With r²SCAN, we obtain for Ni7Cu2 intermetallic [#162] a net spin moment of 0.52 Bohr magnetons per atom.
With r²SCAN, we obtain for a neutral In vacancy (site 2 of 2) in In3GaSb4 [C2] (24-atom cell, from the pure elements) a formation enthalpy of 0.71 eV.
Calculations on P substituting for O (next to 1 Ge and 1 Hf) in Sr3HfGe2O9 [P-3m1] (1 in 27) with r²SCAN+D3(BJ) yield a ΔE_sub of 8.21 eV.
Calculations on the (10-11) surface of SrMg2P2O8 [P-3] (11.8 Å film) with r²SCAN+rVV10 yield a γ_surf of 0.62 J m⁻².
Calculations on CdHgZn2Te4 [P-4m2] with r²SCAN yield an a of 4.467 Å and a lattice constant c of 12.75 Å.
With rSCAN, we obtain for Ta incorporated on the Mo sublattice in alpha-MoB2 [#191] (1 in 8) a density of electronic states g(E) within roughly 0.4 eV on either side of the Fermi level of 0.462 states/eV per atom.
Calculations on Au2SiTe4 (101) [#121] (15.6 Å film) with HISS yield a work function Φ of 5.45 eV.
Calculations on Cu incorporated on the Ni sublattice (next to 6 Au, 2 In and 3 Ni) in Ni2AuIn2 intermetallic [#156] (1 in 12) with GGA-PBEsol yield a density of electronic states g(E) within roughly 0.4 eV on either side of the Fermi level of 0.532 states/eV per atom.
Calculations on ordered Mg0.5Zn0.5Rh [#123] with r²SCAN+SOC yield a density of electronic states g(E) within roughly 0.4 eV on either side of the Fermi level of 0.748 states/eV per atom.
Calculations on an atomically thin sheet of HfTiVSe6 (hafnium titanium vanadium selenide) [#8] (2 layers) with rVV10 yield a cleavage energy E_cl of 0.45 J m⁻².
Calculations on Lu5Tl3 intermetallic [#193] with HSE yield a density of electronic states g(E) within roughly 0.4 eV on either side of the Fermi level of 0.700 states/eV per atom.
With r²SCAN, we obtain for ordered BaN3Br0.5Cl0.5 [#6] a strong-absorption onset (α = 10 μm⁻¹) of 4.881 eV, an optical reflectivity at a wavelength of 589 nm of 10.97 %, a real refractive index (589 nm) of 1.991, a k at 589 nm of 0.000, a real refractive index (193 nm) of 1.131 and a k at 193 nm of 0.898.
Calculations on Fe9Co2Pt [P4/mmm] with PBEsol+DMFT yield a maximum dynamically screened moment of a d shell in the paramagnetic state of 2.300 Bohr magnetons and a maximum equal-time d-shell moment of 2.617 Bohr magnetons.
With WC, we obtain for a neutral Pd vacancy in Fe4Pt3Pd [P4/mmm] (32-atom cell, from the pure elements) (remark: doubtful: it includes the strain energy of another functional's geometry) a formation enthalpy of 2.45 eV.
With DFT-LDA, we obtain for the (100) surface plane of LaAgO (lanthanum silver oxide) [#129] (8.0 Å film) an E_vac − E_VBM of 2.99 eV.
Calculations on Co5GaB2 (cobalt gallium boride) [#71] with GGA-PBEsol yield a longitudinal wave velocity of the polycrystalline aggregate of 6.639 km s⁻¹, a polycrystalline transverse sound velocity of 3.425 km s⁻¹ and a Debye temperature from elastic wave velocities of 538.5 K.
Calculations on Ba3Be3AsP2H3 [R3] with revTPSS yield a volume of 17.5 Å3/atom.
With r²SCAN, we obtain for a neutral Cu-on-Lu antisite in LuCu2O4 [I41/a] (28-atom cell, from the pure elements) a formation enthalpy of 9.47 eV.
With GGA-PBEsol, we obtain for a neutral vacant Rh site in Rh2AgZn3 intermetallic [#123] (24-atom cell, from the pure elements) a formation enthalpy of 1.13 eV.
With DFT-LDA, we obtain for Mn4ZnN3 [P63/mmc] (remark: doubtful: it includes the strain energy of another functional's geometry) a formation energy from the elements of -0.58 eV atom⁻¹.
With HSE, we obtain for TiV2 intermetallic [#139] (remark: doubtful: it includes the strain energy of another functional's geometry) a formation energy from the elements of 0.04 eV atom⁻¹.
Calculations on KNaPH (11-20) [#156] (7.4 Å film) with DFT-LDA yield an E_vac − E_VBM of 3.00 eV.
Calculations on the (110) surface of Nb5Cu [P4/mmm] (9.3 Å film) with r²SCAN yield a density of electronic states g(E) within roughly 0.2 eV on either side of the Fermi level of 1.004 states/eV per atom.
Calculations on Zn substituting for Ga in Ga2Te5 [I4/m] (25% Zn) with DFT-LDA yield a calculated largest E_g near the Fermi energy of 0.821 eV and a calculated energy of the lowest unoccupied state relative to the highest occupied state of 0.000 eV. As measured, Ga2Te5 (I4/m) has a smallest direct gap of 1.36 eV (film, optical absorption corrected for scattering).
With GGA-PBEsol, we obtain for Se substituting for O in Zr3O [R-3c] (1 in 8) a ΔE_sub of 4.76 eV.
Calculations on K2MgZrSe3S [#6] with GGA-PBEsol (remark: doubtful) yield a total (electronic + ionic) dielectric constant of 29.5.
With HSE, we obtain for CaRh6As4 (calcium rhodium arsenide) [#187] a density of electronic states g(E) within roughly 0.4 eV on either side of the Fermi level of 0.355 states/eV per atom.
With PET-OMat-S (machine-learned potential), we obtain for the (110) surface of Ti4Fe5Ga [P4/mmm] (8.2 Å film) a γ_surf of 2.31 J m⁻².
Calculations on a neutral Cu-on-Sn antisite in Pd2CuSn intermetallic [#123] (32-atom cell, from the pure elements) with GGA-PBEsol yield a formation enthalpy of 0.64 eV.
Calculations on the (100) surface of In3AsSb2 [C2/m] (9.1 Å film) with GGA-PBEsol yield a work function Φ of 4.32 eV.
With mBEEF, we obtain for a (001) film of AuAgIn (about 9 Å thick, with Ni for the outermost Au) (remark: doubtful) a density of electronic states g(E) within roughly 0.2 eV on either side of the Fermi level of 0.513 states/eV per atom.
Calculations on the (11-20) surface plane of KRhF6 (potassium rhodium fluoride) [#148] (11.2 Å film) with GGA-PBEsol yield a net spin moment of 0.25 Bohr magnetons per atom.